tetragonal CS2 (P4_2/mnm), at 2 GPa; rVV10; calculated bandgap energy: 2.08 eV
TaAg (P4/nmm); DFT-HSE06; calculated bandgap energy: 0.00 eV
hexagonal beta-CuCNS, +1.12% shear strain between [0001] and [11-20]; DD-r²SCANH; calculated bandgap energy: 4.11 eV; vs lab value: unstrained CuCNS (P63mc): band gap = 3.6 eV
Y5InN6 (P2/m); HSEsol; calculated bandgap energy: 1.58 eV
orthorhombic Rb2MgIBr3 (Immm), at 3 GPa; DFT-HSE06; calculated bandgap energy: 4.69 eV
orthorhombic PbZrSe3 (Pnma); TASK; calculated bandgap energy: 1.65 eV
rhombohedral Ba3La3LuO9 (R3); HSE12; calculated bandgap energy: 4.92 eV
octafluoronaphthalene (C10F8), at 1 GPa; DSH; calculated bandgap energy: 5.79 eV